SbS24I3 (R3m): calculated and measured properties

Volume: calculated: r2SCAN+D4 28.21 Å³/atom; r2SCAN+rVV10 27.54 Å³/atom | experiment: 28.12 Å³/atom (diffraction)
Band gap: calculated: HSE06 3.21 eV; r2SCAN+rVV10 2.47 eV; r2SCAN+D4 2.54 eV | experiment: 2.52 eV